Computed values

1. CoAsS (Pmn2₁, No. 31): HISS electronic DOS in a window of about ±0.4 eV centered on the Fermi energy 0.002 states/eV per atom
2. Ge₃Si₇C₂ (P3m1, No. 156): DFT (PBEsol) electronic DOS in a window of about ±0.4 eV centered on the Fermi energy 0.130 states/eV per atom
3. Al₂NbTi (I4̄m2, No. 119): DFT (PBEsol) electronic DOS in a window of about ±0.4 eV centered on the Fermi energy 0.655 states/eV per atom
4. CoTiSi (P6̄2m, No. 189), substitutional Au on the Si site (AuSi) (next to 6 Co and 3 Ti), with 11.1% gold: AM05 (remark: doubtful: the average over energy may be far from the value at the Fermi level itself, and can even change the other way) electronic DOS in a window of about ±0.4 eV centered on the Fermi energy 0.766 states/eV per atom
5. HfSrB₂C₂ (P3̄m1, No. 164), neutral Sr vacancy (VSr), calculated in a cell of 24 atoms: DFT (PBEsol) electronic DOS in a window of about ±0.4 eV centered on the Fermi energy 0.232 states/eV per atom
6. Ti₃HfC₂ (P6₃/mmc, No. 194), neutral H interstitial (Hᵢ), calculated in a cell of 48 atoms: DFT (r2SCAN) electronic DOS in a window of about ±0.4 eV centered on the Fermi energy 0.579 states/eV per atom
7. Pt₅CaSb (P1̄, No. 2), substitutional In on the Sb site (InSb), substituted fraction x = 1/6: hybrid DFT (HSE06) (remark: doubtful: the cells may differ in a second way, such as a distortion that only some of them made, so their differences needn't come from the stated change) electronic DOS in a window of about ±0.4 eV centered on the Fermi energy 0.484 states/eV per atom
8. SnPd₈ (I4/mmm, No. 139): DFT (PBEsol) electronic DOS in a window of about ±0.4 eV centered on the Fermi energy 1.004 states/eV per atom
9. Co₆HfGe₄Si₂ (P312, No. 149), substitutional Zn on the Ge site (ZnGe) (site 1 of 3), substituted fraction x = 1/12: DFT (PBEsol) (remark: doubtful: the cells may differ in a second way, such as a distortion that only some of them made, so their differences needn't come from the stated change) electronic DOS in a window of about ±0.4 eV centered on the Fermi energy 0.694 states/eV per atom
10. Sr2IrN2 (I4/mmm), neutral N vacancy, 25-atom cell: r2SCAN+SOC electronic DOS in a window of about ±0.4 eV centered on the Fermi energy 0.638 states/eV per atom
11. Cu₄ZrMg₃ (R3̄m, No. 166), neutral Zr-on-Mg antisite defect (ZrMg) (14-fold site), calculated in a cell of 32 atoms: r2SCAN+SOC electronic DOS in a window of about ±0.4 eV centered on the Fermi energy 0.454 states/eV per atom
12. Sc₄CN (C2/m, No. 12), neutral Sc vacancy (VSc) (next to 2 C and 1 N), calculated in a cell of 36 atoms: DFT (PBEsol) electronic DOS in a window of about ±0.4 eV centered on the Fermi energy 0.747 states/eV per atom
13. Hf2PdAl3 (P63/mmc), Sn substituting for Al, 1 in 18: rMS-RPBEl electronic DOS in a window of about ±0.4 eV centered on the Fermi energy 0.762 states/eV per atom
14. monoclinic WCoSr₂O₆: DFT (PBEsol) electronic DOS in a window of about ±0.4 eV centered on the Fermi energy 0.339 states/eV per atom, spin polarization ratio near the Fermi energy -87.15 %, max. atomic spin moment m_s 2.562 μ_B; vs lab value: ordered moment = 2.35 μB (powder, for Co, 4 K, neutron diffraction)
15. SnAlTi₂ (P4/mmm, No. 123): vdW-DF-cx electronic DOS in a window of about ±0.4 eV centered on the Fermi energy 0.784 states/eV per atom
16. In₃Cu₂Ni₂ (Fmm2, No. 42): DFT (PBEsol) electronic DOS in a window of about ±0.4 eV centered on the Fermi energy 0.403 states/eV per atom